compound; space group; system; observed; method; remark; result
TiSi2O6; C2, No. 5; -; -; PBEsol; -; "mean bond length at the Si site for 4-fold coordination 1.628 Å; mean bond length at the Ti site for 4-fold coordination 1.804 Å"
Hg3SeTe2; P3m1, No. 156; -; -; PBEsol; -; atomic volume 32.6 Å³ per atom
VW2NbS8; Pmm2, No. 25; -; -; PBE; -; "near-Fermi-level density of states (DOS, window half-width ≈ 0.4 eV) 0.312 states/eV per atom; spin polarization around the Fermi energy -13.34 %; largest local spin magnetic moment μ_spin 0.945 μB"
chalcopyrite AgAlTe2; -; -; -; r2SCAN; -; hole eff. mass (directional harmonic avg.) 0.311 m₀
(010) ZrS2 surface; P21/c, No. 14; slab thickness = 12.7 Å; ZrS2 (P-3m1): ionisation energy = 6.9 eV (single crystal, (001) face, photoemission threshold); PBE0@PBE; -; ionization potential (IP) 4.96 eV
ordered Bi2Se0.5Te2.5; P2/m, No. 10; -; -; PBE+D3(BJ); -; calculated Eg^dir 0.145 eV
rock-salt HfN; Fm-3m; (001) surface, 6.7 Å film; -; BLYP; doubtful: it includes the strain energy of another functional's geometry; γ_surf 1.10 J m-2
(010) SrCuFeO3 surface; Amm2, No. 38; slab thickness = 7.9 Å; -; PBEsol; -; work function Φ 3.56 eV
TaW6; Fmmm, No. 69; -; -; EAM (force field); without LO-TO splitting; maximum zone-center phonon frequency (no LO-TO splitting) 231 cm^-1
ordered In0.5Ga0.5N; Cm, No. 8; -; -; PET-OMat-S (machine-learned potential); -; formation enthalpy -0.20 eV/atom
In3Ga2AlSb6; Pm, No. 6; -; -; LDA; -; "density 5.569 g cm⁻³; average nearest-neighbor distance 2.675 Å; unit-cell parameter a 7.680 Å; length of lattice vector b 4.442 Å; unit cell dimension c 10.85 Å; conventional unit-cell parameter β 90.01 deg"
(11-20) ferroelectric LiNbO3 surface; R3c, No. 161; slab thickness = 10.3 Å; -; PBE; -; ionization potential (IP) 6.92 eV
TaSiAs; P4/nmm; neutral Si vacancy, 24-atom cell, from the pure elements; -; PBEsol; -; E_f 2.29 eV
(11-20) SrGeTeS6 surface; P312, No. 149; slab thickness = 6.3 Å; -; HSEsol; doubtful: the cells may differ in a second way, such as a distortion that only some of them made, so their differences needn't come from the stated change; calculated Eg^dir 2.678 eV
Mg5Zn2O7; C2/m, No. 12; substitutional Al on the Zn site, 1 in every 6 substituted; -; r2SCAN+D3(BJ)-ATM; -; "calculated largest eigenvalue gap in the neighborhood of the Fermi level 3.717 eV; calculated highest occupied to lowest unoccupied eigenvalue gap 0.000 eV"
zinc-blende SiGe; F-43m; (110) surface, 7.9 Å film, hydrogen-capped; -; PBEsol; -; calculated Eg^dir 1.145 eV